Simulation summary

Crystal; Symmetry; System; Functional; Result; experiment
CsB2C4N(001) slab; C2/c, #15; -; r²SCAN+rVV10; surface energy γ 0.41 J/m²; -
zinc titanium nitride (ZnTiN2); Pna21, #33; -; r²SCAN+rVV10; "G 60 GPa; modulus of elasticity in tension 161 GPa"; -
Rh4Ge3Bi; R3, #146; -; r²SCAN+rVV10; "ρ 10.80 g/cm3; energy above the lowest-energy combination of other phases 184 meV per atom; cohesive energy Ec 5.06 eV atom⁻¹; DOS at the Fermi level 0.39 per eV per atom"; -
Pt2SbP3; P21; -; HSE06; computed bandgap energy 0.69 eV; -
Eu2Pd6Si(0001) slab; R-3m, #166; -; RPBE; "DFT (RPBE) adsorption energy for O* 1.00 eV; RPBE-calculated adsorption energy E_ads for CO -0.80 eV; DFT-RPBE adsorption energy of atomic oxygen minus that of CO 1.80 eV"; -
Y4Hf4N9; Immm, #71; -; r2SCAN; incompressibility 186 GPa; -
TiFe14Co26Ni4Cu2Ga16Ge(001) slab; Pm, #6; -; r2SCAN; adsorption energy of intact NH3 (r²SCAN) -1.19 eV; -
KLi2Ti4Si8O24; P-1, #2; -; r2SCAN; "G 28 GPa; modulus of elasticity in tension 72 GPa"; -
zinc-blende magnesium telluride; -; -; G0W0 with spin-orbit coupling; computed bandgap energy 3.86 eV; band gap = 3.5 eV (quoted in the Experimental column of Table 1)
RhCu2Be3; P4/mmm, #123; -; r2SCAN; incompressibility 169 GPa; -
Ti2WNi; Fm-3m, #225; -; r2SCAN; magnetic moment per atom 0.00 μB per atom; -
Bi6TeO12; R-3; -; r²SCAN+rVV10; cell volume per atom 15.3 Å3/atom; -
Sc8C4N; R-3m, #166; -; r2SCAN; incompressibility 111 GPa; -
BeSiAs2; P21, #4; hydrogen at an interstitial site (H(i)); the study of a defect (r²SCAN, against HSE06's band edges); E_f(defect) at EF = (EV + EC)/2 for the most favorable chemical potentials 1.95 eV; -
spinel AlV2O4(100) slab; Fd-3m, #227; slab: large; BEEF-vdW, on RPBE's structures; BEEF-vdW hydrogen adsorption energy E_ads -0.62 eV; -
BaTh2N3; C2/m; -; r2SCAN; cell volume per atom 18.9 Å3/atom; -